Calculated properties

We ran PBE0@PBE on a two-dimensional structure of ordered Ba₀.₂₅Sr₀.₇₅FI (remark: doubtful) and found that its electron affinity is 1.56 eV.
When a two-dimensional structure of ordered Hf₀.₅Zr₀.₅Se₀.₇₅S₁.₂₅ is calculated with BLYP, the electron affinity is 4.96 eV.
We ran DFT (LDA) on a (112̄0) slab of ordered AlP₀.₅As₀.₅ [R3m, No. 160] (9.9-Å-thick slab) and found that its electron affinity is 4.87 eV.
We ran WC on a (010) slab of AlAs₃GaIn [Imm2, No. 44] (4.1-Å-thick slab) and found that its electron affinity is 3.68 eV.
We ran DFT-PBEsol on a two-dimensional structure of BiGeSbSe₃Te (remark: doubtful) and found that its electron affinity is 4.81 eV.
When the (11-20) surface of CsRbH2 [R-3m] (11.0 Å film) is calculated with WC, the electron affinity is 0.98 eV.
We ran PBE+D3(BJ) on a (112̄0) slab of ordered Mg₀.₅Zn₀.₅S₀.₅Se₀.₅ [R3m, No. 160] (6.0-Å-thick slab) and found that its electron affinity is 3.11 eV.
We ran HSE06@PBE on a (112̄0) slab of CaPbS₂ [R3̄m, No. 166] (6.1-Å-thick slab) and found that its electron affinity is 3.27 eV.
We ran DFT-PBE on the (110) surface of alpha-SnS [Pnma] (7.6 Å film) and found that its electron affinity is 4.05 eV. When SnS (Pnma) is measured, the electron affinity is 3.65 eV (single crystal, 300 K, XPS and IPES).
We ran DFT-PBEsol on a two-dimensional structure of ordered PtSe₁.₅S₀.₅ (remark: doubtful) and found that its electron affinity is 4.58 eV.
When a (110) slab of boron nitride [F4̄3m, No. 216] (7.7-Å-thick slab) is calculated with MS2, the electron affinity is 3.83 eV. As measured, BN (cubic, F-43m) has an electron affinity of -0.3 eV.
When the (10-10) surface of 6H-ZnS [P63mc] (7.5 Å film) is calculated with DFT (LDA), the electron affinity is 4.31 eV. When ZnS (zincblende, F-43m) is measured, the electron affinity is 3.9 eV.
When a two-dimensional structure of BiSbTe₃ [P2/m, No. 10] (number of layers: 2) is calculated with PBE+D3, the electron affinity is 4.34 eV.
When a (001) slab of MgNbO₆Ta [P4̄2₁m, No. 113] (9.2-Å-thick slab) is calculated with DFT (r2SCAN), the electron affinity is 5.74 eV.
We ran PBE+D3(BJ) on the (11-20) surface of CsKBr2 [R-3m] (9.9 Å film) and found that its electron affinity is 1.60 eV.
We ran revPBE on the (010) surface of delta-CsPbI3 [Pnma] (4.8 Å film) and found that its electron affinity is 2.53 eV.
When the (100) surface of In2O3 [C2/m] (12.9 Å film) is calculated with PBE0+D3(BJ), the electron affinity is 4.81 eV. Experiment gives In2O3 (Ia-3) an electron affinity of 4.5 eV.
We ran DFT-PBE on a (100) slab of O₂STeZr₂ [P2₁, No. 4] (11.6-Å-thick slab) and found that its electron affinity is 4.18 eV.
When a (010) slab of ordered Mg₀.₂₅Cd₀.₇₅O [Amm2, No. 38] (12.9-Å-thick slab) is calculated with DFT-PBEsol, the electron affinity is 5.01 eV.
We ran r²SCAN+D3(BJ) on a two-dimensional structure of Hf₄S₁₂SnTi [P1̄, No. 2] (number of layers: 2) and found that its electron affinity is 5.88 eV.
When a thin film exposing the (010) face of InN₆Sc₂Y₃ (~7 Å thick ({110} of the parent tetragonal lattice)) is calculated with DFT-PBE, the electron affinity is 2.51 eV.
When a two-dimensional structure of SSe₃Sn₃Te₂ is calculated with DFT (r2SCAN) (remark: doubtful), the electron affinity is 5.53 eV.
When a (100) slab of CSi₃ [Pmn2₁, No. 31] (6.7-Å-thick slab) is calculated with DFT-PBEsol, the electron affinity is 4.62 eV.
We ran DFT (r2SCAN) on a two-dimensional structure of alpha-stannous selenide (layer count 1) and found that its electron affinity is 3.22 eV. Experiment gives SnSe (orthorhombic (GeS-type, Pnma)) an electron affinity of 4.03 eV ((100) face, photoemission plus optical absorption).
When a (112̄0) slab of SnTe₃Zn [R3m, No. 160] (8.4-Å-thick slab) is calculated with DFT-PBE, the electron affinity is 4.45 eV.
We ran HSEsol on a two-dimensional structure of ordered WS₁.₅Se₀.₅ [P2₁/m, No. 11] (layer count 1) (remark: doubtful) and found that its electron affinity is 3.33 eV.
We ran r²SCAN+D3(BJ) on a two-dimensional structure of γ-indium(II) selenide [R3m, No. 160] (layer count 1) and found that its electron affinity is 4.25 eV. Measurements on InSe (layered, R3m) find an electron affinity of 4.45 eV (few layers).
When a (100) slab of alpha-LiNOSi (13.1-Å-thick slab) is calculated with DFT (r2SCAN), the electron affinity is 2.00 eV.
When a (112̄0) slab of C₂SiZr [P6₃mc, No. 186] (8.3-Å-thick slab) is calculated with hybrid DFT (HSE06), the electron affinity is 2.38 eV.
We ran PBE+D3 on a (112̄0) slab of As₂CaCd₂ [P3̄m1, No. 164] (6.7-Å-thick slab) and found that its electron affinity is 4.21 eV.
When a two-dimensional structure of 3R-moly disulfide (number of layers: 3) is calculated with r²SCAN+rVV10 (remark: doubtful), the electron affinity is 4.37 eV. In the lab, MoS2 (P63/mmc) shows an electron affinity of 4 eV.
We ran DFT-PBEsol on a (112̄0) slab of PbSSeSn [R3m, No. 160] (8.5-Å-thick slab) and found that its electron affinity is 3.56 eV.